At the HSE06 level, wurtzite CdTe in P6<sub>3</sub>mc shows a volume of 35.4 Å^3/atom. In experiments on CdTe (F-43m), the volume is 34.01 Å³/atom (diffraction).
According to HSE06, F1 H2 K2 Rb1 in I4/mmm has a computed E<sub>g</sub> (direct) of 4.947 eV.
According to r2SCAN, As2 Ge2 Nb1 Ti1 in P4mm has a volume of 16.8 Å^3/atom.
At the LDA+U level, Ag3 S2 Te2 V1 in Cmm2 shows a hole eff. mass (directional harmonic avg.) of 0.507 m0.
According to r²SCAN+D4+SOC, Hg1 Se1 Te3 Zn3 in Amm2 has an E<sub>f</sub> of -0.47 eV/atom.
According to r2SCAN, As1 Bi1 O4 in Pbcn has a volume of 13.2 Å^3/atom. As measured, As1 Bi1 O4 (P21/c) has a volume of 13.35 Å³/atom (diffraction).
According to HSE06, Al1 La1 Zn3 in I4mm has an E<sub>f</sub> of -0.41 eV/atom.
At the GW (G0W0 from r²SCAN) level, delafossite AgInO<sub>2</sub> (+1.2% uniaxial strain parallel to [1-100]) shows a computed E<sub>g</sub> of 1.72 eV. When unstrained AgInO2 (R-3m) is measured, the optical gap is 1.9 eV (optical onset).